tetragonal Ir2RhNiAl4 (P4mm, #99) was studied in SevenNet-0 (machine-learned potential), where its V/N equals 13.2 Å^3/atom.
aluminate sodalite Cd4Al6O12S (uniaxially strained by -2% along [111]) was studied in GGA-PBE, where its V/N equals 15.4 Å^3/atom.
Within LDA, monoclinic ordered Hf0.5Ti0.5O2 (P2_1/c, #14) is found to have a V/N of 11.1 Å^3/atom.
Within GGA-PBE, rhombohedral CdSnO3 (cadmium metastannate) (R32, #155) (under biaxial strain of +3% in the (11-20) plane) is found to have a V/N of 13.9 Å^3/atom.
Within GGA-PBE, Ta2CS (R-3m) is found to have a V/N of 13.8 Å^3/atom.
cubic W3Ni (Pm-3m, #221) was studied in EAM (force field), where its V/N equals 15.9 Å^3/atom.
monoclinic Y2Sc3N5 (C2/m, #12) (under biaxial strain of +1% in the (100) plane) was studied in r²SCAN, where its V/N equals 13.0 Å^3/atom.
demicheleite-(Cl) (BiSCl) (Pnma) (-0.5% biaxial strain in the (001) plane) was studied in PBE+D3(BJ), where its V/N equals 25.2 Å^3/atom. Experimentally, unstrained BiSCl (Pnma) has a volume of 25.33 Å³/atom (diffraction).
tetragonal Nb2Ti3N5 (I4/mmm, #139) (uniaxially strained by +3% along [100]) was studied in r²SCAN, where its V/N equals 10.2 Å^3/atom.
Within GGA-PBEsol, B2 MgAg is found to have a V/N of 17.7 Å^3/atom. When it is measured, the volume is 18.00 Å³/atom (diffraction).
Within PET-MAD-S 1.6 (machine-learned potential), B20 RhSn (uniaxially strained by -0.5% along [110]) is found to have a V/N of 17.0 Å^3/atom. In the lab, unstrained RhSn (P213) shows a volume of 16.90 Å³/atom (diffraction).
hexagonal InAlTe3 (P6_3/mmc, #194) was studied in revPBE+D3(BJ), where its V/N equals 30.4 Å^3/atom.
orthorhombic Li2InN (Cmcm, #63) was studied in GGA-PBE, where its V/N equals 13.6 Å^3/atom.
Within GGA-PBE, monoclinic TaVO5 (Pm, #6) is found to have a V/N of 12.9 Å^3/atom. Experiment gives TaVO5 (Pnma) a volume of 16.19 Å³/atom (diffraction).
orthorhombic HfTa2NbO8 (Imm2, #44) was studied in r²SCAN, where its V/N equals 12.0 Å^3/atom.
Within PBE+D3, rhombohedral BiSbSeTe2 (R3m, #160) (at 1.5 GPa) is found to have a V/N of 30.9 Å^3/atom.